DFT results

r²SCAN+rVV10 run on AgInTeSe in I212121, neutral selenium-site vacancy (V_Se), Se-rich finished: E_form = 2.17 eV
RPBE run on MgNi2O4 in I41/amd, (001) surface finished: DFT (RPBE) adsorption energy for H* = -0.73 eV
r²SCAN run on vanadium sulfide (V5S4) in I4/m finished: total magnetic moment per atom = 0.00 μ_B/atom
QSGW run on Y3InO6 in R-3 finished: minimum direct band gap (QSGW) = 7.19 eV [expt.: Y1.5In0.5O3 (alloy, Ia-3): band gap 4.7 eV (film, UV-vis transmission)]